Simulation summary

InAl2GaAs2Sb2 (Pm) (+1.5% biaxial strain in the (010) plane) was studied in GW (G0W0@r2SCAN), where its calculated smallest direct gap equals 0.749 eV.
cubic HfTiMoNi (F-43m) was studied in PET-OMat-S (machine-learned potential), where its volume equals 16 Å³ per atom.
Within r2SCAN+SOC, Al3P2Sb (Cm) is found to have a volume of 23 Å³ per atom.
hexagonal WRh3 (P63/mmc) was studied in rSCAN, where its density of states within about 0.4 eV of the Fermi level equals 0.695 states/eV per atom.
Within HSE, cubic Ta3Ir (Pm-3n) (on the lattice of Mo3Ir) is found to have a density of states within about 0.2 eV of the Fermi level of 0.205 states/eV per atom.
triclinic LaYO4 (P1) (+4.5% biaxial strain in the (010) plane, other dimensions held) was studied in HSE, where its calculated smallest direct gap equals 4.570 eV, its energy relative to the unstrained cell equals 38.25 meV/atom and its mean in-plane stress, positive in tension equals 8.524 GPa.
Within WC, tetragonal SnSi2 (I41/amd) (remark: doubtful: it includes the strain energy of another functional's geometry) is found to have an energy of formation of 0.1 eV per atom.
trigonal SrBi2O6 (P-31m) (+3% biaxial strain in the (10-10) plane) was studied in PET-MAD-S 1.6 (machine-learned potential), where its volume equals 17 Å³ per atom. In the lab, unstrained SrBi2O6 (P-31m) shows a volume of 15.77 Å³/atom (diffraction).